LDA predicts that triclinic C22H12Se2 in No. 1 has a directionally averaged hole effective mass (harmonic mean) of 1.538 m0. r2SCAN+D3(BJ) gives triclinic C8H6F3NO in No. 2 (P = 1.5 GPa) a mean atomic volume of 9 A^3/atom. Experimentally, C8H6F3NO (P-1) at ambient pressure has a volume of 10.30 Å³/atom (150 K, diffraction). PET-MAD-S 1.6 (machine-learned potential) gives L12 Pt3Ag in Pm-3m a mean atomic volume of 16 A^3/atom. Measurements on Pt3Ag (Pm-3m) find a volume of 14.83 Å³/atom (diffraction). AM05 gives zinc-blende CdSe in F-43m an electron band mass of 0.06 m0. Experimentally, CdSe (F-43m) has an electron mass of 0.119 m_e (film, doped, 10.5 nm, 4.2 K, cyclotron resonance). HSE predicts that rhombohedral CuCr2IO6 in No. 146 (remark: doubtful: it includes the strain energy of another functional's geometry) has a formation energy per atom of -1.1 eV/atom. GGA-PBEsol predicts that orthorhombic Ba2Fe3O5 in No. 71 has a formation energy per atom of -1.7 eV/atom. PBE0 predicts that tetragonal Sn2TiO4 in No. 135 ((001)-plane biaxial strain: +4.5%) has a calculated bandgap energy of 2.9 eV. When unstrained Sn2TiO4 (P42/mbc) is measured, the band gap is 1.5 eV (powder, surface photovoltage spectroscopy). PBEsol+DMFT gives rhombohedral MgCo2BiO6 in No. 146 ((0001)-plane biaxial strain: -1%) a maximum PM-phase persistent d-shell moment of 0.482 Bohr magnetons, a largest instantaneous d-shell magnetic moment of 1.381 Bohr magnetons and a m*/m_band of 1.430. GGA-PBEsol predicts that Ca2NCl in R-3m has a wavenumber of the lowest-lying optical phonon at the Brillouin zone centre (negative if imaginary) of 129.7 cm⁻¹. GGA-PBEsol gives rhombohedral ScTlS2 in No. 166 a wavenumber of the lowest-lying optical phonon at the Brillouin zone centre (negative if imaginary) of 55.33 cm⁻¹. WC predicts that trigonal Co2Al3 in No. 164 (remark: doubtful: it includes the strain energy of another functional's geometry) has a formation energy per atom of -0.4 eV/atom. PBE0 predicts that MgAl10O16 in R3m (+1.6% uniaxial strain along [1-100], other dimensions held) has a calculated bandgap energy of 7.2 eV. r²SCAN predicts that tetragonal CaIr2Ga2 in No. 127 has a density of 11.58 g cm⁻³, a ⟨d_NN⟩ of 2.661 angstrom, an a-axis length of 7.480 angstrom, a c lattice constant of 2.891 angstrom and an average distance from the Ca site to its 14 nearest neighbors of 3.048 angstrom. SevenNet-0+D3(BJ) (machine-learned potential) gives orthorhombic In5Ga2P5As2 in No. 44 a shear modulus (VRH average) of 24.49 GPa, a polycrystalline Young's modulus (Hill) of 65.23 GPa, a Poisson's ratio (Hill) of 0.332, an empirically estimated Vickers hardness of 3.698 GPa, a longitudinal sound speed in the polycrystalline material of 4.451 km/s and an isotropic aggregate V_S of 2.234 km/s. LDA gives tetragonal WPd6Ga in No. 123 ((100)-plane biaxial strain: +2%) a calculated bandgap energy of 0.0 eV. HISS predicts that rhombohedral RbBr in No. 160 has a calculated bandgap energy of 5.7 eV. As measured, RbBr (rocksalt, Fm-3m) has a band gap of 7.4 eV. B3LYP gives tetragonal ScSiGeTaO8 in No. 119 (+2.4% (001) biaxial strain, out-of-plane dimension fixed) a calculated bandgap energy of 5.5 eV. r2SCAN+D3(BJ) predicts that monoclinic Ti3ZrS3Se5 in No. 8 has a formation energy per atom of -1.5 eV/atom. GGA-PBEsol gives orthorhombic MnIrZn4 in No. 71 (remark: not the ground state) a net magnetic moment μ of 0.6 μ_B/atom. mBEEF predicts that tetragonal YSc2ZnN in No. 123 has a N(E) within ~0.2 eV of E_F of 0.664 states/eV per atom. GGA-PBEsol gives Y4AuAsSe2 in P-1 a formation energy per atom of -1.5 eV/atom. rVV10 predicts that monoclinic InSbSe4 in No. 12 has a N(E) within ~0.2 eV of E_F of 0.469 states/eV per atom. GGA-PBEsol predicts that tetragonal PuNTe in No. 129 has a N(E) within ~0.2 eV of E_F of 1.740 states/eV per atom, a near-E_F spin polarization of 78.27 % and a highest spin magnetic moment among all atomic sites of 3.924 Bohr magnetons. GGA-PBEsol predicts that Yb2Eu2Bi2O in I4/mmm has an a-axis length of 4.661 angstrom, a c lattice constant of 16.51 angstrom, a density of 10.04 g cm⁻³, a ⟨d_NN⟩ of 2.693 angstrom, a shortest center-to-vertex distance in the Bi coordination polyhedron of 3.247 angstrom and a distance from Bi to its farthest first-shell neighbor of 3.323 angstrom. mBEEF gives tetragonal TaPd8 in No. 139 a formation energy per atom of -0.3 eV/atom. MS0 predicts that Kr in R-3m (at 8 GPa) has a calculated E_g^dir of 9.135 eV. In the lab, Kr (solid, Fm-3m) at ambient pressure shows a band gap of 11.7 eV (from Wannier series limit, n=2 and 3 lines, optical exciton series). CHGNet 0.3.0 (machine-learned potential) predicts that TiVO4 in C2/m (remark: without LO-TO splitting) has a maximum zone-center phonon frequency (no LO-TO splitting) of 730 cm⁻¹. LDA gives LiScRhPt in F-43m (on the lattice of MgScRhPt) a N(E) within ~0.2 eV of E_F of 0.337 states/eV per atom and an average band velocity magnitude at E_F of 7.614 10⁵ m/s. HSE predicts that RbLiH2Br2Cl2 in C2 (+1.2% uniaxial strain along [010]) has a calculated E_g^dir of 5.660 eV and a directionally averaged hole effective mass (harmonic mean) of 1.750 m0. r2SCAN+rVV10 gives cubic NbCoCu4 in No. 216 (remark: doubtful: a missing or small moment may come from starting with too little spin, or none) a formation energy per atom of 0.1 eV/atom. LDA predicts that TeI4 in I41/amd (+2.4% biaxial strain in the (001) plane) has an electron band mass of 1.36 m0. GGA-PBEsol gives orthorhombic Rb2PdO2 in No. 71 a bulk elastic modulus of 59 GPa.